Computed values

compound  space group  case  experiment  theory  remark  result
Ta3W3C4  P3m1  -  -  MACE-MPA-0 (machine-learned potential)  -  arithmetic mean of the Voigt and Reuss shear moduli 110.1 GPa; modulus of elasticity (Hill average) 296.6 GPa; elastic tensor component C11 499.3 GPa; elastic tensor component C12 217.1 GPa; elastic tensor component C13 239.9 GPa; elastic tensor component C33 504.4 GPa
ordered HgS0.5Se0.5  No. 31  -  -  Stillinger-Weber (force field)  -  volume per atom 26.6 Å³/atom
SrPbZrTiO6  F-43m  +3.6% biaxial strain in the (001) plane  -  DFT-PBE  doubtful  electron effective mass 0.78 m_e
bcc barium metal  -  -  Poisson's ratio = 0.28 (bcc), longitudinal speed of sound = 2080 m/s (bcc, 293 K), transverse speed of sound = 1160 m/s, or 1.16 km/s (295 K), Debye temperature = 110 K (low temperature)  DFT (r2SCAN)  -  Hill-averaged Poisson ratio 0.214; vL (polycrystal) 2.192 km/s; polycrystalline shear wave velocity 1.322 km/s; θD from the mean sound velocity 108.3 K
SnTiBa2O6  No. 225  -1.2% biaxial strain in the (001) plane  -  WC  -  theoretical bandgap 3.10 eV
wurtzite germanium carbide  -  started as wurtzite  -  DFT (r2SCAN)  -  total energy with respect to the R3m structure 4.23 meV/atom
Zr5SiN8  No. 166  -  -  PET-OMAD-S (machine-learned potential)  -  elastic tensor component C11 306.8 GPa; elastic tensor component C12 201.9 GPa; elastic tensor component C13 143.9 GPa; elastic tensor component C33 293.2 GPa; elastic tensor component C44 -14.74 GPa
AlB2-type tantalum diboride  -  on the lattice of MoB2  unstrained TaB2 (P6/mmm): Debye temperature = 545 K  DFT-PBEsol  -  θD from the mean sound velocity 699.8 K
Pb4SSeTe2  No. 10  +5.4% shear strain between [100] and [010]  -  GFN1-xTB (tight binding)  -  strain energy 15.44 meV/atom; shear stress 3.363 GPa
Zn2Y  No. 227  on the lattice of HfZn2  -  DFT-PBEsol  -  bulk modulus K 142 GPa
PtSnS4  No. 10  +1% biaxial strain in the (100) plane, other dimensions held  -  PBE+D3(BJ)  -  lowest optical phonon frequency at Γ (imaginary shown as negative) 99.87 cm⁻¹
calcium manganate (CaMnO3)  No. 140  -  -  RPBE  doubtful  harmonic average of the effective mass of holes over crystal directions 2.800 m_e
rock salt germanium monosulfide  No. 225  at 10 GPa  GeS (Pnma) at ambient pressure: volume = 20.48 Å³/atom (diffraction)  PET-OMAD-S (machine-learned potential)  -  volume per atom 17.0 Å³/atom
Cd2AsBr  No. 187  -  -  DFT (LDA)  -  ΔHf -0.30 eV per atom
Al7SrKGe  No. 99  -  -  PET-OMat-S (machine-learned potential)  without LO-TO splitting  highest Γ-point phonon frequency 346 cm⁻¹
SnAuLu  No. 216  +1.6% uniaxial strain along [001]  -  DFT-PBE  -  theoretical bandgap 0.00 eV